Calculated properties

- ordered Sc₀.₇₅Ga₀.₂₅N (C2/m, #12), Si incorporated on the Ga sublattice (Si_Ga), 1 in 4: GAM computed largest spacing between adjacent energy levels near the Fermi level 0.624 eV, computed E_gap (HOMO-LUMO) 0.000 eV
- GdNbO₄ (C2/c, #15): HSE computed largest spacing between adjacent energy levels near the Fermi level 5.059 eV, computed E_gap (HOMO-LUMO) 5.059 eV, maximum local spin moment 6.843 Bohr magnetons; vs measured: band gap 4.93 eV (monoclinic fergusonite, powder, UV-vis diffuse reflectance)
- ordered In₀.₈₇₅Al₀.₁₂₅P₀.₂₅As₀.₇₅ (Pmm2, #25), N incorporated on the P sublattice (N_P) (next to 4 In), 1 in 4: HSE computed largest spacing between adjacent energy levels near the Fermi level 0.365 eV, computed E_gap (HOMO-LUMO) 0.365 eV
- NiZnGeO₄ (Cmcm, #63), F incorporated on the O sublattice (F_O) (3-fold site), 12.5% F: DD-RSH-CAM (remark: not the ground state) computed largest spacing between adjacent energy levels near the Fermi level 1.671 eV, computed E_gap (HOMO-LUMO) 0.993 eV, M_tot per cell 3 Bohr magnetons, maximum local spin moment 1.855 Bohr magnetons
- In3Ga5Se5S3 (P3m1), neutral S-on-Se antisite (site 2 of 5), 64-atom cell: HSE06+D3(BJ) computed largest spacing between adjacent energy levels near the Fermi level 1.650 eV, computed E_gap (HOMO-LUMO) 1.650 eV
- MgVO3 (Cmcm), Si substituting for Mg, 1 in 6: HSE (remark: doubtful) computed largest spacing between adjacent energy levels near the Fermi level 1.192 eV
- SrLa2RuO6 (R-3), neutral Li interstitial, 30-atom cell: HISS computed largest spacing between adjacent energy levels near the Fermi level 2.757 eV, computed E_gap (HOMO-LUMO) 2.757 eV, M_tot per cell 5 Bohr magnetons, maximum local spin moment 1.437 Bohr magnetons
- In₁₂Ga₃Si₂N₁₃ (P1, #1), close pair: SCAN0 computed largest spacing between adjacent energy levels near the Fermi level 1.240 eV, computed E_gap (HOMO-LUMO) 1.240 eV
- BeCdHgTe₃ (Cm, #8), neutral Be-site vacancy (V_Be), 36-atom cell: AM05 computed largest spacing between adjacent energy levels near the Fermi level 0.714 eV, computed E_gap (HOMO-LUMO) 0.000 eV
- 6H-SiC (P63mc), Cr substituting for Si (site 3 of 3), 1 in 24: HSE computed largest spacing between adjacent energy levels near the Fermi level 2.519 eV, computed E_gap (HOMO-LUMO) 2.519 eV, M_tot per cell 2 Bohr magnetons, maximum local spin moment 2.144 Bohr magnetons; vs measured: undoped SiC (6H, P63mc): band gap 3.0 eV (298 K)
- W2SSe3 (Pmm2), P substituting for Se (site 1 of 3), 1 in 12: HSE06+D3(BJ) computed largest spacing between adjacent energy levels near the Fermi level 0.702 eV, computed E_gap (HOMO-LUMO) 0.000 eV
- BaSrSbI (R3m, #160): HSE computed largest spacing between adjacent energy levels near the Fermi level 1.611 eV, computed E_gap (HOMO-LUMO) 1.611 eV